1. Si<sub>4</sub>C (space group I4<sub>1</sub>/amd, No. 141), (110) facet, film 9.9 angstroms in thickness: r2SCAN+D3(BJ)-ATM electron work function 4.5 eV
2. RhAl3 (space group P63/mmc): DFT-PBEsol density of states within about 0.4 eV of the Fermi energy 0.223 states/eV per atom
3. Ti₂ZrMoSeS₇ (space group Cm): r2SCAN+rVV10 average bond length from Se to its 3 closest atoms 2.561 angstrom, average bond length from S to its 3 closest atoms 2.467 angstrom
4. Mg<sub>2</sub>Pd<sub>3</sub>Sn<sub>2</sub> (space group R3m, No. 160), (11-20) facet, film 11.2 angstroms in thickness: r2SCAN+SOC (remark: doubtful: it includes the strain energy of another functional's geometry) surface energy σ 1.0 J/m2
5. Cs<sub>2</sub>CaMnF<sub>6</sub> (space group Fm-3m, No. 225), neutral F vacancy, calculated in a cell of 30 atoms: DFT-HSE06 (remark: doubtful: the moment doesn't fit the electron count, so bands are partly filled on this k-mesh) theoretical largest eigenvalue gap in the neighborhood of the Fermi level 3.123 eV, theoretical E<sub>LUMO</sub> − E<sub>HOMO</sub> 0.000 eV, total magnetization of the cell 14.5 μB, largest local spin magnetic moment μ<sub>spin</sub> 4.498 μB
6. SrMg<sub>5</sub>In<sub>2</sub> (space group Immm, No. 71), In-site Al, 1 of 6 replaced: DFT-r2SCAN density of states within about 0.4 eV of the Fermi energy 0.356 states/eV per atom
7. Ca2Ir2Ni (space group Immm): DFT-PBEsol V/N 19 Å3/atom
8. CaGd<sub>2</sub>O<sub>4</sub> (space group Fd-3m, No. 227): DFT-HSE06 theoretical largest eigenvalue gap in the neighborhood of the Fermi level 5.157 eV, theoretical E<sub>LUMO</sub> − E<sub>HOMO</sub> 5.157 eV, largest local spin magnetic moment μ<sub>spin</sub> 6.931 μB
9. Y<sub>5</sub>Bi<sub>4</sub>Te (space group I4/m, No. 87): DFT (LDA) density of states within about 0.2 eV of the Fermi energy 0.227 states/eV per atom
10. LaRuIrB<sub>2</sub> (space group I-4m2, No. 119), (100) facet, film 5.9 angstroms in thickness: DFT-HSE06 (remark: doubtful: it includes the strain energy of another functional's geometry) surface energy σ 2.3 J/m2
11. Ba<sub>4</sub>PtPd<sub>2</sub> (space group I-42d, No. 122), neutral antisite Pd on the Pt sublattice, 28-atom supercell, referenced to the pure elements: MACE-MPA-0 (machine-learned potential) defect formation energy 0.5 eV
12. In2AsPS6 (space group Imm2): DFT-HSE06 V/N 27 Å3/atom
13. CsCaMnCl6 (space group C2), neutral Cl interstitial, 27-atom cell: AM05 total magnetization of the cell 11 μB, largest local spin magnetic moment μ<sub>spin</sub> 3.632 μB
14. η-Fe<sub>5</sub>Si<sub>3</sub>, Fe-site Li (8-fold site), doped with 3.33% lithium: DFT-HSE06 density of states within about 0.4 eV of the Fermi energy 0.251 states/eV per atom, spin polarization near the Fermi level -24.65 %, total magnetization of the cell 61.91 μB, largest local spin magnetic moment μ<sub>spin</sub> 2.641 μB
15. α-PbO2-type stannic oxide (space group Pbcn, No. 60), (110) facet, film 11.0 angstroms in thickness: rigid-ion Morse (force field) surface energy σ 2.0 J/m2
16. FeSi2 (space group Fm-3m), (110) surface, 5.7 Å film: DFT-r2SCAN electron work function 4.8 eV [expt.: FeSi2 (Cmce): work function 4.7 eV (film, ultraviolet photoelectron spectroscopy)]